Computed values

We ran DFT (PBE) on V_Al^0 in AlAs (aluminum arsenide) (54-atom cell) (remark: doubtful: the moment doesn't fit the electron count, so bands are partly filled on this k-mesh) and found that its net spin magnetisation per cell is 1.25 μB and its highest spin magnetic moment among all atomic sites is 0.094 μB.
We ran DFT (PBE) on the (111) facet of CaF2 (calcium fluoride) (Fm-3m) (12.5 Å film) and found that its E_vac − E_VBM is 8.05 eV. In experiments on CaF2 (Fm-3m), the ionisation energy is 11.96 eV (printed as work function, Fermi energy plus half the gap).
When the RuIr(110) surface (P4/mmm) (7.7 Å film) is calculated with DFT (PBE), the surface energy is 3.05 J/m^2.
We ran DFT (r2SCAN) on SnPbSi4Ge6 (Pm) and found that its mean density of states in a window of roughly ±0.4 eV centred on E_F is 0.038 states/eV per atom.
We ran DFT (PBEsol) on Ga_Mo in MoSiC2 (P-4m2) (1 in 8) and found that its substitution energy is -0.92 eV.
When the NiCu2(110) surface (Immm) (10.2 Å film) is calculated with DFT (PBEsol), the surface energy is 1.84 J/m^2.
When the (100) facet of MoP2 (molybdenum diphosphide) (C2/m) (14.7 Å film) is calculated with DFT (LDA), the mean density of states in a window of roughly ±0.2 eV centred on E_F is 0.344 states/eV per atom.
When the YNiC2(010) surface (Amm2) (6.7 Å film) is calculated with DFT (LDA), the mean density of states in a window of roughly ±0.2 eV centred on E_F is 0.533 states/eV per atom.
We ran PET-MAD-S 1.6 (machine-learned potential) on wurtzite zinc telluride and found that its atomic volume is 28.5 Å³/atom. When it is measured, the volume is 27.59 Å³/atom (diffraction).
We ran MACE-MPA-0 (machine-learned potential) on ScInAl2O6 (R3) and found that its B_0 is 170 GPa.
When the (11-20) surface of Al2PAs (R3m) (7.9 Å film) is calculated with DFT (PBE), the E_vac − E_VBM is 5.53 eV.
We ran hybrid DFT (HSE06) on the ZrSiC2(11-20) surface (P3m1) (8.2 Å film) (remark: doubtful: the cells may differ in a second way, such as a distortion that only some of them made, so their differences needn't come from the stated change) and found that its E_vac − E_VBM is 3.81 eV.
When V_Si^0 in Ti2SiGe (Pmmm) (32-atom cell, from the pure elements) is calculated with MACE-MPA-0 (machine-learned potential), the defect formation energy is 1.64 eV.
We ran revPBE on the (11-20) surface of YScInN3 (P3m1) (5.0 Å film) and found that its electron affinity χ is 2.62 eV.
When V_I^0 in cesium hexaiodostannate double perovskite (36-atom cell, from the pure elements) is calculated with DFT (r2SCAN), the defect formation energy is 0.94 eV.
When BaSrCa2Sn2 (Pmn21) is calculated with DFT (PBEsol), the calculated largest energy gap near the Fermi level is 0.245 eV and the calculated ε(lowest unoccupied) − ε(highest occupied) is 0.245 eV.